Computed values

The point defect Bi<sub>Ge</sub> in GeSi<sub>4</sub> in C2/m (1 in every 6 substituted) was studied in PBEsol, where its unit cell dimension a equals 6.759 Å, its unit-cell edge length b equals 3.895 Å, its lattice parameter c equals 16.03 Å, its ⟨d⟩ from the doped site to its 4 NNs equals 2.644 Å and its relative change in volume per atom equals 1.913 %.
Within SevenNet-0 (machine-learned potential), a (11-20)-oriented CaFI surface in P6<sub>3</sub>/mmc (8.3 Å thick layer) is found to have a specific surface energy of 0.15 J/m^2.
Within PBE, YSi2TaO8 in I-4m2 is found to have a unit cell dimension a of 6.727 Å and a lattice parameter c of 5.987 Å.
A thin film exposing the (001) face of CuAsS (ca. 11 Å thick, outermost arsenic exchanged for silver) was studied in PBEsol, where its work function Φ equals 4.51 eV.
ZnCoMn<sub>2</sub>F<sub>8</sub> in P2/m was studied in PBE+U, where its maximum atom-resolved spin moment equals 4.709 μ_B.
Within PBE, CdMg<sub>4</sub>S<sub>5</sub> in R3m is found to have a computed minimum vertical band gap of 2.253 eV.
Within PBEsol, a (11-20)-oriented Ca<sub>2</sub>BaSb<sub>2</sub> surface in P-3m1 (5.1 Å thick layer) is found to have an E<sub>vac</sub> − E<sub>VBM</sub> of 3.30 eV.
The point defect V<sub>Ga</sub><sup>0</sup> (site 2 of 2) in AlGa<sub>2</sub>P<sub>3</sub> in P3m1 (24-atom cell, chemical potentials of the pure elements) was studied in PBE, where its ΔE<sub>f</sub> equals 4.18 eV.
GeTi<sub>2</sub>SnO<sub>8</sub> in R3m was studied in HSE06, where its computed bandgap equals 5.39 eV.
Within PBE+D3(BJ), the point defect Hf<sub>Zr</sub><sup>0</sup> in ZrHf<sub>2</sub>Se<sub>6</sub> in P-3m1 (36-atom host supercell) is found to have an average displacement of first-nearest-neighbor atoms away from the defect site of -0.012 Å and a maximum atomic displacement in the host lattice of 0.013 Å.
In the lab, undoped SiC (4H, P63mc) shows a band gap of 3.2 eV (298 K). Within PBE0, the point defect C<sub>Si</sub><sup>0</sup> (site 1 of 2) in 4H-SiC (32-atom host supercell) is found to have a computed width of the largest electronic gap close to E<sub>F</sub> of 3.735 eV and a computed HOMO-LUMO gap of 3.735 eV.
Within PBE+U, a (11-20)-oriented CuAgBr<sub>2</sub> surface in R3m (8.4 Å thick layer) (remark: doubtful: it includes the strain energy of another functional's geometry) is found to have a specific surface energy of 0.05 J/m^2.
Within optB88-vdW, TaSnSe4 in P-3m1 is found to have a density of states N(E) averaged over approximately E<sub>F</sub> ± 0.4 eV of 0.327 states/eV per atom.
Within r2SCAN+D3(BJ), a (11-20)-oriented Ba<sub>3</sub>NaN surface in P6<sub>3</sub>/mmc (12.5 Å thick layer) is found to have a work function Φ of 2.59 eV.
The point defect V<sub>Li</sub><sup>0</sup> in a sheet of LiOH (24-atom host supercell) was studied in SCAN, where its work function Φ equals 5.15 eV.
Within PBEsol, Al<sub>2</sub>Ti<sub>8</sub>C<sub>3</sub>N<sub>3</sub> in P3m1 (remark: doubtful: it includes the strain energy of another functional's geometry) is found to have a formation energy per atom of -1.24 eV per atom.
Experimentally, GaP (wurtzite, P63mc) has a band gap of 2.13 eV (nanostructure, 4 K). The (10-10) surface of wurtzite GaP in P63mc (13.3 Å film) was studied in GLLB-SC, where its computed bandgap equals 2.29 eV.
Within PBEsol, ZnZr<sub>3</sub> in P6<sub>3</sub>/mmc is found to have a density of states N(E) averaged over approximately E<sub>F</sub> ± 0.4 eV of 1.005 states/eV per atom and an enthalpy of mixing ΔH<sub>mix</sub> with respect to pure P63/mmc zirconium and P63/mmc zinc of -111.1 meV/atom.
a (100)-oriented epsilon-SnCu<sub>3</sub> surface in Pmmn (4.3 Å thick layer) was studied in r²SCAN, where its mean nearest-neighbor separation equals 2.598 Å, its film thickness (nucleus to nucleus) equals 2.659 Å and its minimum distance between any two atoms equals 2.533 Å.
Within PET-OMat-S (machine-learned potential), Cr substituting for W in WMoS3Se in P3m1 (1 in 4) (remark: doubtful: it includes the strain energy of another functional's geometry) is found to have an energy of substitution of 0.65 eV.
When GaP0.5As0.5 (alloy, F-43m) is measured, the band gap is 2.05 eV. CuAu-ordered Ga<sub>2</sub>PAs was studied in LDA, where its computed width of the largest electronic gap close to E<sub>F</sub> equals 1.049 eV and its computed HOMO-LUMO gap equals 1.049 eV.
chalcopyrite SnMgAs<sub>2</sub> in I-42d was studied in PBE0, where its computed width of the largest electronic gap close to E<sub>F</sub> equals 2.014 eV and its computed HOMO-LUMO gap equals 2.014 eV.
Within PET-OMat-S (machine-learned potential), a (100)-oriented AlGaInN<sub>3</sub> surface in P2<sub>1</sub> (9.8 Å thick layer) is found to have a specific surface energy of 1.77 J/m^2.
Within PBE, a (11-20)-oriented Al<sub>5</sub>P<sub>3</sub>As<sub>2</sub> surface in R3m (5.9 Å thick layer) (remark: doubtful: it includes the strain energy of another functional's geometry) is found to have a specific surface energy of 0.88 J/m^2.